Computed values

## ScRhSn4 [I4/mcm]
r2SCAN results
calculated fundamental gap including spin–orbit effects: 0.00 eV

## WTe2 [Pmn21]
HSE06 results
calculated fundamental gap including spin–orbit effects: 0.00 eV
experimental value: WTe2 (1T' monolayer, Pmn21): band gap 0.06 eV (monolayer, film, doped, ARPES)

## Ba3Au2Ga2 [No. 71]
r2SCAN results
calculated fundamental gap including spin–orbit effects: 0.00 eV

## Y5AuTe4 [No. 87]
HSE06 results
calculated fundamental gap including spin–orbit effects: 0.00 eV

## La2Pt3Ga2 [No. 63]
r2SCAN results
calculated fundamental gap including spin–orbit effects: 0.00 eV

## Hf3Ir6Si5 [No. 59]
r2SCAN results
calculated fundamental gap including spin–orbit effects: 0.00 eV

## RhBi4 [No. 125]
r²SCAN+rVV10 results
calculated fundamental gap including spin–orbit effects: 0.00 eV
experimental value: RhBi4 (hexagonal): band gap 0 eV (a metal, no gap)

## Zr2BBi [P63/mmc]
r2SCAN results
calculated fundamental gap including spin–orbit effects: 0.00 eV

## Ca2InSnN [No. 123]
r2SCAN results
calculated fundamental gap including spin–orbit effects: 0.00 eV

## La2Te3 [I-42d]
r²SCAN+rVV10 results
calculated fundamental gap including spin–orbit effects: 1.16 eV
experimental value: La2Te3 (I-43d): band gap 1.4 eV

## Bi7Sb5 [Cm]
HSE06 results
calculated fundamental gap including spin–orbit effects: 0.00 eV

## Rb6Au4F [No. 128]
r2SCAN results
calculated fundamental gap including spin–orbit effects: 0.00 eV

## Ba7Tl3O2 [No. 65]
r2SCAN results
calculated fundamental gap including spin–orbit effects: 0.00 eV

## NiCuAuZn [No. 47]
r2SCAN results
calculated fundamental gap including spin–orbit effects: 0.00 eV

## La6IrZn5 [Cmmm]
r2SCAN results
calculated fundamental gap including spin–orbit effects: 0.00 eV

## Zr4AuC2Sb [P-6m2]
r2SCAN results
calculated fundamental gap including spin–orbit effects: 0.00 eV

## AcPa2O6 [No. 164]
r2SCAN results
calculated fundamental gap including spin–orbit effects: 0.00 eV

## UCuPN [No. 129]
r2SCAN results
calculated fundamental gap including spin–orbit effects: 0.00 eV

## W2Ru5Ir [No. 139]
r2SCAN results
calculated fundamental gap including spin–orbit effects: 0.00 eV

## IrCuZn2 [No. 65]
r2SCAN results
calculated fundamental gap including spin–orbit effects: 0.00 eV

## CuSn [No. 63]
r2SCAN results
calculated fundamental gap including spin–orbit effects: 0.00 eV

## Mn5SnCl12 [C2/m]
HSE06 results
calculated fundamental gap including spin–orbit effects: 4.03 eV

## In2GaSnSe6 [No. 15]
r²SCAN+rVV10 results
calculated fundamental gap including spin–orbit effects: 0.00 eV

## Ta5Ge3B [No. 193]
r2SCAN results
calculated fundamental gap including spin–orbit effects: 0.00 eV